First-principles data

compound & symmetry & system & experiment & functional & remark & result \\
\hline
tetragonal Ti$_2$LaKO$_6$ & P4/mmm & +3% biaxial strain parallel to (100), zero out-of-plane strain & - & DFT (LDA) & - & avg. NN distance r$_{NN}$ 2.115 Å; shortest K–X distance (X in the first shell) 2.765 Å; maximum distance from K to its first-shell neighbors 2.938 Å \\
B2 NiMn & Pm$\bar{3}$m & - & - & DFT (LDA) & - & second-order elastic constant C$_{12}$ 181.0 GPa; second-order elastic constant C$_{44}$ 120.5 GPa; largest atomic spin magnetic moment 3.315 μ_B; Poisson's ratio (Hill) 0.366 \\
orthorhombic Nb$_2$Pd$_3$S$_8$ & Pbam & (001) biaxial strain, ε = -0.75% & - & r²SCANh & - & theoretical minimum vertical band gap 1.489 eV \\
trigonal ZnCdMgO$_3$ & P3m1 & - & - & HSE06@PBE & - & theoretical VBM–CBM gap 2.72 eV \\
hexagonal WSi2 & P6422 & - & WSi2 (I4/mmm): bulk modulus = 222 GPa & DFT-r2SCAN & - & bulk modulus 238 GPa \\
monoclinic ordered Hf$_{0.25}$Ti$_{0.75}$Si & Pm & under uniaxial strain of -1.2% in the [001] direction & - & DFT-PBEsol & - & maximum distance from Si to its first-shell neighbors 2.814 Å; avg. transverse strain ε$_T$ 0.334 % \\
orthorhombic NiPt$_2$Pd & Pmmm & - & - & SevenNet-l3i5 (machine-learned potential) & - & G$_{VRH}$ 56.92 GPa; VRH Young's modulus 157.3 GPa; Poisson's ratio (Hill) 0.382; polycrystalline P-wave velocity 4.330 km s⁻¹; polycrystalline transverse sound velocity 1.894 km s⁻¹; Debye temperature from elastic constants 260.9 K \\
cubic spinel In$_2$CdO$_4$ & - & (001) biaxial strain, ε = +0.75% & - & DFT-PBEsol & - & E$_{strained}$ − E$_{unstrained}$ 0.457 meV per atom; half-trace of the in-plane stress tensor (compression negative) 1.004 GPa \\
orthorhombic CoLaO$_2$S & Pmm2 & - & - & LDA+U & - & N(E) within ~0.2 eV of E$_F$ 0.269 states/eV per atom; spin polarization ratio near the Fermi energy 45.28 %; largest atomic spin magnetic moment 1.945 μ_B \\
HfSeTe & - & two-dimensional crystal & - & r²SCAN+D3(BJ)-ATM & - & theoretical minimum vertical band gap 1.002 eV \\
orthorhombic PdLa$_2$Si$_6$ & Amm2 & - & - & DFT-PBEsol & - & N(E) within ~0.2 eV of E$_F$ 0.356 states/eV per atom \\
tetragonal TiZrPb$_2$O$_6$ & P4/mmm & - & - & WC & - & directional harmonic mean hole mass ⟨1/m$_h$*⟩⁻¹ 0.431 m0 \\
AuZnGa & F-43m & - & - & MACE-MPA-0 (machine-learned potential) & - & polycrystalline P-wave velocity 2.907 km s⁻¹; polycrystalline transverse sound velocity 0.878 km s⁻¹; Debye temperature from elastic constants 111.1 K \\
TiFeCl6 & - & sheet & - & optB86b-vdW & - & valence band maximum below the vacuum level 5.87 eV \\
NbWMo2Se8 & Imm2 & -0.75% biaxial strain in the (010) plane & - & GFN1-xTB (tight binding) & - & N(E) within ~0.4 eV of E$_F$ 0.326 states/eV per atom \\
trigonal ReMo$_2$ZrS$_8$ & P3m1 & +2.4% biaxial strain parallel to (0001), zero out-of-plane strain & - & PBE+D3(BJ) & - & E$_{strained}$ − E$_{unstrained}$ 14.56 meV per atom; half-trace of the in-plane stress tensor (compression negative) 5.469 GPa \\
cubic CoRh & Pm$\bar{3}$m & - & - & rSCAN & - & theoretical VBM–CBM gap 0.00 eV \\
trigonal HfVS$_2$Se$_2$ & P$\bar{3}$m1 & - & - & LDA (VWN) & - & N(E) within ~0.2 eV of E$_F$ 0.413 states/eV per atom; spin polarization ratio near the Fermi energy 57.88 %; largest atomic spin magnetic moment 1.063 μ_B \\
rock-salt TiN & Fm$\bar{3}$m & - & - & DFT-PBEsol & - & N(E) within ~0.2 eV of E$_F$ 0.406 states/eV per atom; mean carrier speed at the Fermi energy 7.276 10⁵ m/s \\
orthorhombic GeSb$_2$SeTe$_3$ & Imm2 & - & - & DFT-r2SCAN & - & mean atomic volume 31.5 Å³/atom \\
rhombohedral BiFeLa$_2$O$_6$ & R$\bar{3}$ & - & - & revPBE & not the ground state & magnetic moment per atom 0.50 Bohr magnetons per atom \\
α-GeTe & R3m & -1.6% biaxial strain in the (0001) plane & unstrained GeTe (distorted rock salt, R3m): band gap = 0.6 eV & HSE06@PBE & - & theoretical VBM–CBM gap 0.45 eV \\
hexagonal Ru$_3$LaSi$_2$ & P6/mmm & (0001) biaxial strain, ε = +4.5% & unstrained Ru3LaSi2 (P63/m): volume = 16.55 Å³/atom (diffraction) & DFT-PBEsol & - & mean atomic volume 16.5 Å³/atom \\
orthorhombic AlGaNP & Pmc2$_1$ & +1.5% biaxial strain parallel to (001), zero out-of-plane strain & - & revPBE+D3 & - & theoretical VBM–CBM gap 0.25 eV \\
monoclinic ordered Si$_{0.5}$Ge$_{0.5}$ & Cm & +3% biaxial strain parallel to (001), zero out-of-plane strain & - & GFN1-xTB (tight binding) & doubtful: the gap is so narrow that the bands may be inverted & conduction-band effective mass 0.27 m0 \\
TiCu & R-3m & - & - & DFT (LDA) & - & N(E$_F$) 1.129 states/eV per atom; mean carrier speed at the Fermi energy 3.672 10⁵ m/s \\
rock-salt GaN & Fm-3m & -3% biaxial strain in the (001) plane & - & DFT (LDA) & - & E$_{strained}$ − E$_{unstrained}$ 23.61 meV per atom; half-trace of the in-plane stress tensor (compression negative) -14.60 GPa \\
Ca2Cd6SiGe & P4mm & -2.4% uniaxial strain along [001], other dimensions held & - & MACE-MPA-0 (machine-learned potential) & - & E$_{strained}$ − E$_{unstrained}$ 3.123 meV per atom; tension-positive uniaxial stress -1.733 GPa \\
orthorhombic ordered Ga$_{0.75}$Al$_{0.25}$P & Pmm2 & under uniaxial strain of -2% in the [001] direction & - & PBE+D3(BJ) & - & mean atomic volume 20.4 Å³/atom \\
orthorhombic AlCuS$_2$ & Amm2 & - & - & rev-vdW-DF2 & - & E$_f$ -0.61 eV atom⁻¹ \\
trigonal Zn$_5$CdS$_5$Se & P3m1 & (11$\bar{2}$0) biaxial strain, ε = -1% & - & PBE+D3 & - & mean atomic volume 20.6 Å³/atom \\
orthorhombic ordered Zr$_{0.25}$Ti$_{1.75}$N & Amm2 & under uniaxial strain of -2% in the [001] direction & - & DFT-PBE & - & mean atomic volume 12.7 Å³/atom \\